DFT results

Within r2SCAN meta-GGA, CdZn2F6(311) surface (space group Pbcn) is found to have an E_vac − E_VBM of 8.24 eV.
Within r2SCAN meta-GGA, CaPbGe(010) surface (space group Cmcm) is found to have a surface energy per unit area of 0.35 J/m².
Within r2SCAN meta-GGA, Ba2Sb7I(110) surface (space group P213) is found to have an E_vac − E_VBM of 4.13 eV.
Within r2SCAN meta-GGA, MgAuScO3 (space group R3m) is found to have a net magnetization of 0.00 Bohr magnetons per atom.
The (411) surface of Mg17Ga12 (space group I-43m) was studied in r2SCAN meta-GGA, where its surface energy per unit area equals 0.70 J/m².
MnFeSnSb2(PO4)6 (space group R3) was studied in r2SCAN+U, where its crystal density equals 3.86 g/cm³ and its energy above the lowest-energy combination of other phases equals 22 meV per atom.
Within r2SCAN meta-GGA, Ni8PdPt3Ir4O32(010) surface (space group P2) is found to have a surface energy per unit area of 1.40 J/m².
The (110) surface of Ga4GeAs3 (space group P-43m) was studied in RPBE, where its DFT (RPBE) adsorption energy for H* equals -0.44 eV, its *OH adsorption energy ΔE from RPBE equals -0.35 eV and its RPBE adsorption energy difference ΔE_H − ΔE_OH equals -0.09 eV.
Hf4TaN4H(100) surface (space group I4/m) was studied in DFT (PBEsol), where its surface energy per unit area equals 2.30 J/m².
LaYI3Br3 (space group R3) was studied in HSE06 hybrid DFT, where its volume per atom equals 48.4 Å³ per atom.
SnGeSi2H4 (space group Pm) was studied in r2SCAN meta-GGA, where its ΔHf equals 0.13 eV/atom.
Within r2SCAN meta-GGA, K2Na13(100) surface (space group P42/mnm) is found to have a work function φ of 2.53 eV.
Zr8B5AsN4 (space group P63/mmc) was studied in DFT (PBEsol), where its K0 equals 227 GPa.
Within r2SCAN meta-GGA, LaTiGe (space group P4/nmm) is found to have a crystal density of 6.03 g/cm³, an energy above the lowest-energy combination of other phases of 6 meV per atom, an atomization energy per atom of 4.89 eV/atom and a Fermi-level density of states of 0.50 per eV per atom.
Within r2SCANh, Zn3MoN4 (space group Pmn21) is found to have a volume per atom of 12.1 Å³ per atom. When it is measured, the volume is 12.33 Å³/atom (295 K, diffraction).
ScAg3Hg2 (space group P4/mmm) was studied in r2SCAN meta-GGA, where its ΔHf equals -0.15 eV/atom.
The (103) surface of Sc2TeS2 (space group Immm) was studied in r2SCAN+rVV10, where its surface energy per unit area equals 0.63 J/m².
Within r2SCAN meta-GGA, MgRe2N4(10-11) surface (space group P63/mmc) is found to have a surface energy per unit area of 2.30 J/m².
Within r2SCANh, Y8AgIn7O24 (space group P-1) is found to have a net magnetization of 0.00 Bohr magnetons per atom.
Tl3AsO3 (space group R3m) was studied in r2SCAN+rVV10, where its ΔHf equals -0.94 eV/atom.
Within r2SCAN meta-GGA, Hf5Al2C3 (space group R-3m) is found to have a crystal density of 10.35 g/cm³, an energy above the lowest-energy combination of other phases of 10 meV per atom, an atomization energy per atom of 7.03 eV/atom and a Fermi-level density of states of 0.24 per eV per atom.
Cr12Ge6O27Cl4F2 (space group C2) was studied in r2SCAN+U+rVV10, where its net magnetization equals 0.00 Bohr magnetons per atom.
Ni6ZnSnN2 (space group P4/mmm) was studied in r2SCAN meta-GGA, where its ΔHf equals -0.10 eV/atom.
Within r2SCAN+rVV10, lithium gallium disulfide (space group I-42d) is found to have a ΔHf of -1.19 eV/atom.
Within r2SCAN meta-GGA, CsTi15O6N12 (space group P-31m) (face: (2 -1 4)) is found to have an average surface energy γ_avg of the Wulff particle of 0.62 J/m², a fraction of the Wulff shape covered by the predominant {hkl} family of 62 %, a flatness of the Wulff construction of 3.78, an equilibrium crystal shape (ECS) elongation of 1, an equilibrium crystal shape (ECS) sphericity Ψ of 0.66 and an E_f of a 5 nm nanoparticle of -2.197 eV/atom.
Within DFT (PBEsol), LaZr4Ru3Sn (space group P4/nmm) is found to have a crystal density of 8.18 g/cm³, an energy above the lowest-energy combination of other phases of 36 meV per atom and a Fermi-level density of states of 0.77 per eV per atom.
Within HSE06 hybrid DFT, CdZnMn2Te4 (space group P-42m) is found to have a calculated band gap of 2.52 eV.
Within r2SCAN meta-GGA, Rb3MgRh3Sn3O14 (space group P1) is found to have a volume per atom of 16.4 Å³ per atom.
Within HSE06 hybrid DFT, Zr3O4S2 (space group I4/mmm) is found to have a ΔHf of -2.96 eV/atom.
Within r2SCAN meta-GGA, SrBe2N2 (space group I4/mcm) is found to have a shear modulus of 75 GPa and a Young's modulus of 184 GPa.
Within r2SCAN meta-GGA, La3GeN(110) surface (space group Pm-3m) is found to have a work function φ of 2.41 eV.
Within HSE06 hybrid DFT, NaY3GeS3 (space group I4132) is found to have a calculated direct band gap of 0.43 eV and a calculated band gap with SOC of 0.35 eV.